Simulation summary

formula	space group	case	method	remark	result	expt.
Sn2SSe3	P-3m1	Cl-for-Se substitution (Cl(Se)) (site 3 of 3), 16.7% Cl	PBE+D3(BJ)	-	lattice constant a 3.821 Å; lattice constant c 23.64 Å; mean distance from the doped site to its 3 nearest neighbours 2.845 Å; change in volume per atom 0.434 %	-
brookite titanium dioxide (010) surface	Pbca	9.2 Å film	DFT-LDA	-	electron affinity 5.7 eV	TiO2 (phase not stated): electron affinity = 4.2 eV (approximate, solar cell photoanode)
FeB-type zirconium monogermanide (100) surface	-	3.5 Å film	DFT (PBE)	doubtful: it includes the strain energy of another functional's geometry	surface energy 2.0 J/m2	-
LaAu2Si2	I4/mmm	Sb substituting for Si, under -1% of biaxial strain in the (001) plane, 1 in 10	PET-OMat-S (machine-learned potential)	-	substitution energy 0.6 eV	-
gallium selenide	-	neutral vacancy on the Ga sublattice (V(Ga)) in a sheet, 36-atom cell	DFT (r2SCAN)	-	height between the outermost atoms 4.777 Å; mean outward shift of the defect site's first shell of neighbours -0.603 Å; largest shift of a host atom 1.180 Å	-
ZrTiN2	R-3m	neutral Ti-on-Zr antisite defect (Ti(Zr)), 28-atom cell	DFT (PBE)	-	density of states within about 0.4 eV of the Fermi level 0.427 states/eV per atom	-
MnTi2Ca2O8 (110) surface	C2/m	10.4 Å film	DFT (PBEsol)	-	largest spin moment on one atom 2.347 μB	-
AgYF4	R-3m	Pb-for-Y substitution (Pb(Y)), 1 in 4	DFT-LDA	doubtful: the moment doesn't fit the electron count, so bands are partly filled on this k-mesh	net spin moment of the cell 0.709 μB; largest spin moment on one atom 0.174 μB	-
tetragonal yttrium oxyfluoride (100) surface	P4/nmm	3.8 Å film	HSE06@PBE	-	calculated smallest direct gap 6.016 eV	bulk YOF (R-3m): band gap = 7.2 eV (powder)
antiperovskite Sr3NSb	Pm-3m	Si substituting for Sb, 1 in 7	DFT (PBE)	-	calculated widest gap near the Fermi level 0.321 eV; calculated gap between filled and empty levels 0.000 eV	undoped Sr3NSb (Pm-3m): band gap = 1.15 eV (powder, diffuse reflectance)
L12-ordered AgAu3 (111) surface	-	7.0 Å film	DFT (r2SCAN)	-	density of states within about 0.2 eV of the Fermi level 0.464 states/eV per atom	-
Bi2Sb4Se2Te7	-	atomically thin sheet	DFT (PBE)	-	lattice constant a 4.295 Å; lattice constant b 22.34 Å; mean distance to the nearest neighbour 2.995 Å; height between the outermost atoms 7.499 Å; mean distance from Sb to its 6 nearest neighbours 3.068 Å	-
Al2GaP3 (11-20) surface	P3m1	5.8 Å film	HSE06@PBE	-	electron affinity 4.9 eV	-
SrZnO2	Pnma	(001) surface, 16.9 Å film	DFT (PBEsol)	-	calculated band gap 2.0 eV	SrZnO2 (Pnma): band gap = 3.95 eV (nanostructure, optical absorption edge)
TaNb2Al9	Immm	(001) surface, 5.7 Å film	DFT (PBEsol)	-	surface energy 2.2 J/m2	-
PtCoSi4 (11-20) surface	R-3m	3.9 Å film	DFT (r2SCAN)	doubtful: it includes the strain energy of another functional's geometry	surface energy 1.5 J/m2	-